manganese tin nitride (Mn₃SnN) (R3̄m) by PBE → lattice constant a 5.559 Å, unit cell dimension c 7.062 Å
ordered Hf₀.₅Zr₀.₅C (R3̄m), chlorine substituting for carbon (ClC), site fraction 1/14 by PBEsol → lattice constant a 3.311 Å, unit cell dimension c 16.21 Å, mean distance between the dopant and its 6 nearest neighbours 2.519 Å, volumetric strain based on volume per atom 2.804 %
Ti3Sb (Pm-3n), Pb substituting for Sb, 1 in 8 by PBE → lattice constant a 5.229 Å, mean distance between the dopant and its 12 nearest neighbours 2.974 Å, volumetric strain based on volume per atom 0.617 %
BiNaAsBr (R3m) by r2SCAN+D3(BJ) → lattice constant a 4.113 Å, unit cell dimension c 22.83 Å
Hf3S4Se2, P substituting for S (site 3 of 4) in a sheet, 1 in 12 by PBE → lattice constant a 3.658 Å, cell length b 19.15 Å, out-of-plane distance between the outermost atoms 3.148 Å, mean distance between the dopant and its 3 nearest neighbours 2.540 Å, relative change in area per atom -0.847 %
chromium iron nitride (CrFeN₂) (P3m1), sulfur substituting for nitrogen (SN) (next to 1 Cr and 3 Fe), 5.56% S doping by PBE → lattice constant a 3.050 Å, unit cell dimension c 5.074 Å, mean distance between the dopant and its 4 nearest neighbours 2.291 Å, volumetric strain based on volume per atom 1.646 %
AlIn₆P₃Sb₄ (Cm) by PBEsol → lattice constant a 7.577 Å, cell length b 4.373 Å, unit cell dimension c 25.24 Å
rhombohedral barium metatitanate, zirconium substituting for titanium (ZrTi), 1-in-7 doping, with +1% equibiaxial strain parallel to (0001) by PBEsol → lattice constant a 5.706 Å, unit cell dimension c 6.977 Å, mean distance between the dopant and its 3 nearest neighbours 2.051 Å, volumetric strain based on volume per atom 0.781 %
Heusler GaMnCo₂ by PBEsol → lattice constant a 5.633 Å [experiment: a = 5.767 Å (Heusler)]
Rb₂Cs₂Cl₃Br (Pmm2), tellurium substituting for chlorine (TeCl) (next to 4 Br, 2 Cl, 4 Cs and 4 Rb), biaxial ε∥ = +0.8% on (100) ≡ {110}_tet, 8.33% Te by PBE → lattice constant a 5.916 Å, cell length b 5.921 Å, unit cell dimension c 8.395 Å, mean distance between the dopant and its 14 nearest neighbours 3.976 Å, volumetric strain based on volume per atom 1.406 %
Ge5Si3 (P3m1), Sn substituting for Si (site 1 of 6), 1 in 18 by PBEsol → lattice constant a 3.958 Å, unit cell dimension c 25.99 Å, mean distance between the dopant and its 4 nearest neighbours 2.568 Å, volumetric strain based on volume per atom 1.216 %
Mo2SbS2 (P21/m) by PBE → lattice constant a 6.597 Å, cell length b 3.196 Å, unit cell dimension c 9.511 Å, crystallographic density Dx 6.510 g/cm3, average nearest-neighbor distance 2.466 Å, β angle of the conventional unit cell 106.1 degrees [experiment: a = 6.509, b = 3.182, c = 9.355 Å (powder X-ray diffraction, on the paper's own axes)]
normal spinel magnesium indate by r2SCAN → lattice constant a 8.945 Å [experiment: a = 8.81 Å (spinel)]
HfMoN2 (P-6), Zr substituting for Hf (3-fold site), 16.7% Zr by r2SCAN → lattice constant a 5.241 Å, unit cell dimension c 5.817 Å, volumetric strain based on volume per atom 0.234 %
magnesium monoxide by r2SCAN → lattice constant a 4.204 Å, crystallographic density Dx 3.602 g/cm3, average nearest-neighbor distance 2.102 Å, smallest interatomic separation 2.102 Å [experiment: a = 4.2 Å (rock salt, powder XRD), density = 3.584 g/cm³ (periclase, single crystal, 298 K)]
defect chalcopyrite cadmium indium selenide by r2SCAN → lattice constant a 5.943 Å, unit cell dimension c 11.66 Å, crystallographic density Dx 5.307 g/cm3, average nearest-neighbor distance 2.616 Å, mean Se–neighbor distance (3 nearest neighbors) 2.628 Å [experiment: a = 5.81, c = 11.62 Å (β), density = 5.54 g/cm³ (β)]
ordered Hf₀.₇₅Ti₀.₂₅N (Pm3̄m) by PBE → lattice constant a 4.486 Å
yttrium tantalum niobium oxide (Y₂TaNbO₈) (P2), nitrogen substituting for oxygen (NO) (site 3 of 4), 6.25% N doping by r2SCAN → lattice constant a 5.124 Å, cell length b 5.465 Å, unit cell dimension c 5.322 Å, mean distance between the dopant and the closest atom 1.923 Å, volumetric strain based on volume per atom 0.787 %
ordered Ge₀.₃₇₅Si₀.₆₂₅ (Pm), aluminum substituting for silicon (AlSi) (site 4 of 5), site fraction 1/20 by PBEsol → lattice constant a 6.781 Å, cell length b 3.924 Å, unit cell dimension c 6.804 Å, mean distance between the dopant and its 4 nearest neighbours 2.448 Å, volumetric strain based on volume per atom 0.848 %
NiB (Cmcm), Cu substituting for Ni, 25% Cu by PBE → lattice constant a 3.022 Å, cell length b 7.397 Å, unit cell dimension c 2.984 Å, mean distance between the dopant and its 7 nearest neighbours 2.212 Å, volumetric strain based on volume per atom 3.054 %
palladium platinum telluride (PdPtTe₂) (P3̄m1) by PBEsol → lattice constant a 4.183 Å, unit cell dimension c 5.599 Å, crystallographic density Dx 10.89 g/cm3, average nearest-neighbor distance 2.779 Å, smallest interatomic separation 2.772 Å
osmium diantimonide, (100) surface slab, with a thickness of about 9 Å by PBEsol → lattice constant a 3.205 Å, cell length b 6.691 Å, average nearest-neighbor distance 2.569 Å, out-of-plane distance between the outermost atoms 8.248 Å
silver indium ditelluride (R3m) by PBE → lattice constant a 4.662 Å, unit cell dimension c 22.46 Å
layered hexagonal aluminium nitride, indium substituting for aluminum (InAl), site fraction 1/16 by PBEsol → lattice constant a 3.328 Å, unit cell dimension c 4.213 Å, mean distance between the dopant and its 5 nearest neighbours 2.132 Å, volumetric strain based on volume per atom 3.420 %